DFT results

When Al₃In₅P₂Sb₆ in No. 6 is calculated with RPBE (remark: doubtful: the gap is so narrow that the bands may be crossed or inverted), the calculated band-gap energy is 0.12 eV. We ran HSE06@PBE on Sb₂SeTe₂ in No. 160 and found that its calculated band-gap energy is 0.22 eV. Experimentally, Sb2SeTe2 (alloy, R-3m) has a band gap of 0.42 eV (98 K, FTIR). We ran HSE06@PBE on zinc-blende GaAs in No. 216 and found that its calculated band-gap energy is 1.13 eV. As measured, it has a band gap of 1.42 eV (sphalerite, 298 K). We ran HSE06@PBE on a two-dimensional (2D) nanosheet of GaTe in No. 160 (1L) and found that its calculated band-gap energy is 2.16 eV. In experiments on GaTe (C2/m), the band gap is 1.67 eV (nanostructure, 4 layers, room-temperature photoluminescence peak). When a (110)-oriented slab of Os₂BeSi (ca. 8 Å thick, in the ordered crystal's own setting, outermost Be sites occupied by Cd) is calculated with GGA-PBE, the calculated band-gap energy is 0.00 eV. When a (101̄0)-oriented L11 AgPt surface (film thickness 6.5 Å) is calculated with GGA-PBE, the calculated band-gap energy is 0.00 eV. We ran PW91 on a (101̄0)-oriented Al₂Zn surface in No. 164 (film thickness 12.1 Å) and found that its calculated band-gap energy is 0.00 eV. When LiGaS2 in Pna21 is calculated with PBE0@PBE, the calculated band-gap energy is 4.83 eV. As measured, it has an optical gap of 4.02 eV (at 80 K, from a Tauc plot of absorption, on a single crystal).